Computed values

PBE+D3(BJ) predicts that 2H-tungsten(IV) selenide (space group P6$_3$/mmc) (+3% biaxial strain in the (0001) plane) has a volume per atom of 20.8 A^3/atom. When unstrained WSe2 (P63/mmc) is measured, the volume is 20.15 Å³/atom (diffraction). DFT-PBEsol gives YInN$_2$ (space group C2/m) (C2/m order) (remark: doubtful) a hole effective mass m$_h$* harmonically averaged over directions of 0.485 m_0. PBE+D3(BJ) gives CdSiN$_2$ (space group P-6m2) (on the lattice of HgSiN2) a DOS near E$_F$ (about ±0.2 eV) of 0.501 states/eV per atom and a ⟨v$_F$⟩ of 3.719 10⁵ m/s. MACE-MPA-0 (machine-learned potential) predicts that Ru8GeSi7 (space group Cm) has a bulk modulus K of 198 GPa. DFT-PBEsol predicts that hcp Cu (space group P63/mmc) (+1.6% biaxial strain in the (0001) plane, other dimensions held) has a ⟨d$_{NN}$⟩ of 2.537 Å, a min. Cu–1NN distance of 2.537 Å and a longest Cu bond length in the first coordination shell of 2.564 Å. DFT-r2SCAN gives Cd4HfSnO8 (space group P2/m) (at 5 GPa) a volume per atom of 12.5 A^3/atom. DFT-r2SCAN gives TaAl (space group Cmmm) (remark: doubtful: the result may have an error that comes from the set-up or the analysis) an avg. 1NN shell distance (Ta site) of 2.913 Å. CHGNet 0.3.0 (machine-learned potential) predicts that a nanosheet of zirconium(IV) selenide has an average in-plane Young's modulus of the sheet of 23.04 N/m.